WSiC₂ (P3m1) by DFT-r2SCAN => volume 12 Å³/atom
Ga₂NaKO₄ (C2/m) by SevenNet-0 (machine-learned potential) => volume 12 Å³/atom
NiWO4 (P2/c), spins alternating (100) planes by DFT-PBE => volume 11 Å³/atom; vs measured: NiWO4 (P2/c): volume = 10.65 Å³/atom (diffraction)
TiSi2O6 (C2), +1% biaxial strain in the (100) plane by DFT-PBE => volume 14 Å³/atom
MoSi₄C₅ (P3m1) by PET-OMAD-S (machine-learned potential) => volume 11 Å³/atom
SrCaO2 (R-3m), at 4 GPa by AM05 => volume 15 Å³/atom
TaSi₇C₈ (R3m) by PET-OMat-S (machine-learned potential) => volume 11 Å³/atom
Ti2Ag (I4/mmm) by DFT-PBEsol => volume 17 Å³/atom
Sn2PbSi (Pmm2) by DFT-PBE => volume 34 Å³/atom
CdHgSeTe (P3m1), -1.5% uniaxial strain along [0001] by PET-OMAD-S (machine-learned potential) => volume 31 Å³/atom
AlScLa₂O₆ (I4/m), uniaxially strained by -1% along [100] by MACE-MPA-0+D3(BJ) (machine-learned potential) => volume 12 Å³/atom
LaGaO3 (Pm-3m) by DFT-PBE => volume 12 Å³/atom; vs measured: LaGaO3 (Pnma): volume = 11.78 Å³/atom (diffraction)